Computed values

## HfTa (Pm-3m, #221)
optB88-vdW results
cell volume per atom: 19.8 A^3/atom

## CeRu4Sn6 (I-42m, #121)
SevenNet-0 (machine-learned potential) results
cell volume per atom: 21.6 A^3/atom

## Pd3NiSb8 (R-3, #148)
PBEsol results
cell volume per atom: 21.9 A^3/atom

## rocksalt cerium nitride
PET-OMat-S (machine-learned potential) results
cell volume per atom: 16.1 A^3/atom
expt.: volume 15.73 Å³/atom (diffraction)

## NaLiRu2O6 (C2, #5)
r2SCAN results
cell volume per atom: 11.1 A^3/atom

## CoRuP2 (P21/m)
MACE-MPA-0 (machine-learned potential) results
cell volume per atom: 12.7 A^3/atom

## Ti2In3 (P4/m, #83)
r2SCAN results
cell volume per atom: 19.7 A^3/atom

## AgZnAlTe3 (P1, #1)
HSE06 results
cell volume per atom: 30.3 A^3/atom